DFT results

Task: estimate the DFT-PBE result for WSi₃C₄ (P3m1).
Answer: lattice parameter a 3.104 angstrom, c-axis length 10.67 angstrom, density 5.895 g/cm^3, avg. NN distance rNN 1.913 angstrom and minimum interatomic distance 1.891 angstrom

Q: What does DFT-PBEsol give for phosphorus substituting for sulfur in a sheet of SnS₂ (1 of 24 replaced)?
A: The lattice parameter a is 3.662 angstrom, the separation of the outermost nuclei along the surface normal is 2.953 angstrom, the ⟨d⟩ from the doped site to its 3 NNs is 2.563 angstrom and the relative variation of the area per atom is 0.968 %.

Experimentally, PbSb2O6 (P-31m) has a = 5.295, c = 5.372 Å (diffraction).
Task: estimate the DFT-PBEsol result for rosiaite-type PbSb₂O₆.
Answer: lattice parameter a 5.316 angstrom, c-axis length 5.364 angstrom, density 6.916 g/cm^3, avg. NN distance rNN 2.063 angstrom and mean separation ⟨d⟩ between antimony and its 6 closest neighbors 2.001 angstrom

Task: estimate the DFT-PBE result for CdZn₂Te₃ (Cm).
Answer: lattice parameter a 16.61 angstrom, b lattice parameter 4.462 angstrom and c-axis length 10.68 angstrom

Q: What does DFT-PBE give for In₂Ga₂PAs₃ (R3m)?
A: The lattice parameter a is 4.179 angstrom and the c-axis length is 41.14 angstrom.

Experiment gives SrF2 (Fm-3m) a = 5.8 Å (cubic, 300 K).
Task: estimate the DFT-PBEsol result for cubic SrF₂.
Answer: lattice parameter a 5.764 angstrom

Task: estimate the DFT-PBE result for In₃Ga₄AlP₈ (Pm).
Answer: lattice parameter a 6.961 angstrom, b lattice parameter 4.007 angstrom and c-axis length 13.30 angstrom

Q: What does DFT-PBE give for F substituting for C in a sheet of C (1 in 32)?
A: The lattice parameter a is 2.492 angstrom, the separation of the outermost nuclei along the surface normal is 0.000 angstrom, the ⟨d⟩ from the doped site to its 3 NNs is 1.693 angstrom and the relative variation of the area per atom is 2.107 %.